Computed values

When zirconium oxide (ZrO2) (space group P4_2/nmc) ((001)-plane biaxial strain: +1.2%) is calculated with PET-OMAD-S (machine-learned potential), the average volume per atom is 11 Å3/atom. As measured, unstrained ZrO2 (P42/nmc) has a volume of 11.16 Å³/atom (diffraction).